When monoclinic Mg3ZnGe2O8 (Cm) is calculated with r2SCAN, the mean Mg–neighbor distance (4 nearest neighbors) is 2.066 angstrom and the mean Zn–neighbor distance (4 nearest neighbors) is 2.078 angstrom.

We ran r2SCAN on orthorhombic GaBAsSb (Pmm2) (pressure: 1.5 GPa) and found that its theoretical bandgap is 0.0 eV.

We ran r2SCAN on trigonal Pb2SnSTe2 (P3m1) (ε_biax = +1.6% in the (0001) plane) and found that its length of lattice vector a is 4.519 angstrom, its length of lattice vector c is 10.78 angstrom, its ρ_calc is 7.147 g/cm³, its mean nearest-neighbour distance is 3.082 angstrom, its shortest Te–neighbor distance in the first coordination shell is 3.126 angstrom and its lattice strain Δd/d0 of the (0001) planes is -1.865 %.

When Cs4KCuO2Se (P4/mmm) is calculated with r2SCAN (remark: doubtful), the reciprocal of the direction-averaged inverse hole effective mass is 2.298 m_e.

When CuMnAs (P4/nmm) (-1% biaxial strain in the (001) plane) is calculated with PBEsol (remark: not the ground state), the electronic density of states near the Fermi level (within about 0.2 eV) is 0.630 states/eV per atom, the spin polarization ratio near the Fermi energy is -9.33 %, the highest spin magnetic moment among all atomic sites is 2.671 μB, the energy relative to the unstrained structure is 1.282 meV/atom and the average in-plane stress (tensile positive) is -1.532 GPa. Measurements on CuMnAs (tetragonal Cu2Sb type, P4/nmm) find an ordered moment of 3.6 μB (film, for Mn, 300 K, neutron diffraction).

When rhombohedral In2Al3P4Sb (R3m) (ε_biax = +2% in the (11-20) plane) is calculated with r2SCAN+D3(BJ), the energy relative to the unstrained structure is 8.909 meV/atom and the average in-plane stress (tensile positive) is 2.936 GPa.

We ran WC on monoclinic V3Zn6Al2Ga (C2/m) (pressure: 8 GPa) and found that its electronic density of states near the Fermi level (within about 0.4 eV) is 0.378 states/eV per atom.

We ran LDA on hexagonal Sr5Mg (P-62m) (at the lattice parameters of Ca5Mg) (remark: doubtful: the average over energy may be far from the value at the Fermi level itself, and can even change the other way) and found that its electronic density of states near the Fermi level (within about 0.2 eV) is 0.905 states/eV per atom.